First-principles data

We ran BLYP on C15 Zn2Hf in Fd-3m and found that its spin moment at the Hf site is 0.34 μ_B.
When NaCl-type lanthanum monosulphide is calculated with r²SCAN+rVV10, harmonic, the TO phonon frequency at Γ is 264 cm⁻¹.
When X2-yttrium monosilicate is calculated with HSE06, the E_f is -3.52 eV atom⁻¹. In experiments on Y2SiO5 (C2/c), the formation enthalpy is -2868 kJ/mol (high-temperature drop solution calorimetry).
We ran AM05 on InBa3S4Cl in I4/mcm and found that its lattice parameter a is 8.323 Å and its c is 14.374 Å. Experimentally, InBa3S4Cl (I4/mcm) has a = 8.361, c = 14.381 Å (296 K, diffraction).
We ran HSE06, corrected for spin-orbit coupling on BWO in Pca2_1 and found that its theoretical band gap is 3.52 eV.
When half-Heusler titanium cobalt antimonide is calculated with PBE, the spin moment at the Ti site is 0.00 μ_B and the spin moment at the Co site is 0.00 μ_B.
When Rb2In2Te6O16 in P-1 is calculated with PBE+D3, the E_f is -1.31 eV atom⁻¹.
We ran BEEF-vdW on antifluorite dilithium telluride and found that its atomic volume is 23.2 Å^3/atom. Experiment gives it a volume of 22.93 Å³/atom (diffraction).
When MnCoNiLi3O6 in C2 is calculated with r²SCAN+D3, the E_f is -1.94 eV atom⁻¹.
When MnWO4 in P2/c is calculated with vdW-DF-cx, the E_f is -2.05 eV atom⁻¹. In the lab, it shows a formation enthalpy of -1305 kJ/mol (monoclinic, 298 K).
When BiBa6B3S12 in P2_1/c is calculated with B3LYP (remark: it relaxed far from the starting structure), the E_f is -1.63 eV atom⁻¹.
We ran MS2 on Al5Co2 in P6_3/mmc and found that its atomic volume is 13.5 Å^3/atom. When Al5Co2 (P63/mmc) is measured, the volume is 13.67 Å³/atom (diffraction).
We ran PBEsol on AlB2-type VB2 in P6/mmm and found that its elastic modulus C33 is 515 GPa, its elastic modulus C44 is 243 GPa and its elastic modulus C66 is 293 GPa.
When delafossite CrPdO2 is calculated with vdW-DF2, the spin moment at the Cr site is 2.30 μ_B. In the lab, CrPdO2 (R-3m) shows an ordered moment of 2.2 μB (for Cr, at 2 K, by neutron diffraction, on a single crystal).
When matlockite-type bismuthyl bromide is calculated with optB88-vdW, the atomic volume is 21.6 Å^3/atom. Experimentally, it has a volume of 20.64 Å³/atom (diffraction).
We ran B3LYP on TlBiS2 in R-3m and found that its lattice parameter a is 4.206 Å and its c is 22.745 Å. As measured, it has a = 4.15 Å (rhombohedral).
We ran HSE06 on Cu2CeSi2 in I4/mmm and found that its incompressibility is 109 GPa. When it is measured, the bulk modulus is 125 GPa.
We ran HSE06+D3 on inverse spinel copper(II) ferrite in Imma (remark: D3 may have made this false) and found that its theoretical band gap is 2.59 eV.
We ran vdW-DF2 on rhombohedral samarium metal and found that its longitudinal sound velocity is 3.05 km/s, its transverse sound velocity v_t is 1.73 km/s and its T_D is 174 K. Experimentally, it has a longitudinal speed of sound of 2.89 km/s, a transverse speed of sound of 1.618 km/s (293 K) and a Debye temperature of 147 K (calorimetric).
When Ba2B10O17 in P-1 is calculated with PBE0 (remark: it relaxed far from the starting structure), the E_f is -2.69 eV atom⁻¹.
We ran vdW-DF3-opt2 on α-silver gallate and found that its atomic volume is 12.2 Å^3/atom. Experiment gives AgGaO2 (Pna21) a volume of 13.59 Å³/atom (293 K, diffraction).
When AgPd(IO3)3 in P-1 (on the r2SCAN structure) is calculated with r²SCANh, the theoretical band gap is 2.83 eV.
When rutile osmium(IV) oxide is calculated with PBE, the atomic volume is 10.9 Å^3/atom. Experimentally, it has a volume of 10.75 Å³/atom (diffraction).
When Dy3Ga5O12 in Ia-3d is calculated with LDA (remark: 4f levels left out), the theoretical band gap is 3.66 eV.